Within PBEsol, Co2LuBGe (space group I4mm) is found to have a heat of formation of -0.6 eV per atom. SnZnAuRu (space group F-43m) was studied in r2SCAN+SOC, where its heat of formation equals 0.1 eV per atom. Within r2SCAN, NbTi3B4 (space group Cm) is found to have a heat of formation of -0.9 eV per atom. Within HSE06, AlGa2MgLa (space group I-4m2) is found to have a heat of formation of -0.6 eV per atom. Zr2PdAu3 (space group P4mm) was studied in r2SCAN, where its heat of formation equals -0.7 eV per atom. Al4PN3 (space group Pm-3m) was studied in HSE06, where its heat of formation equals -0.5 eV per atom. K6S2Se (space group I4/mmm) was studied in PBEsol, where its heat of formation equals -1.1 eV per atom. Within r2SCAN, Al2LaYO6 (space group R-3) is found to have a heat of formation of -3.4 eV per atom. Within PET-MAD-S 1.6 (machine-learned potential), CuGaTe2 (space group R-3m) is found to have a heat of formation of -0.1 eV per atom. Measurements on CuGaTe2 (I-42d) find a formation enthalpy of -168.2 kJ/mol. ilmenite cobalt titanate was studied in r2SCAN, where its heat of formation equals -2.5 eV per atom. In the lab, it shows a formation enthalpy of -1208 kJ/mol (298 K, Kubaschewski's thermochemical tables). TaMoN2 (space group Pmma) was studied in mBEEF (remark: doubtful: it includes the strain energy of another functional's geometry), where its heat of formation equals -0.7 eV per atom. Within r2SCAN+D3(BJ), La2SbSe (space group P4/mmm) is found to have a heat of formation of -1.9 eV per atom. Cd2Au4YLa5 (space group I4mm) was studied in PBEsol, where its heat of formation equals -0.6 eV per atom. MoScB2 (space group Amm2) was studied in N12, where its heat of formation equals -0.7 eV per atom. Within r2SCAN, Rh2LaGe2 (space group I4/mmm) is found to have a heat of formation of -1.0 eV per atom. Within HSE06, BiCr2AgCl8 (space group I422) (remark: not the ground state) is found to have a heat of formation of -1.1 eV per atom.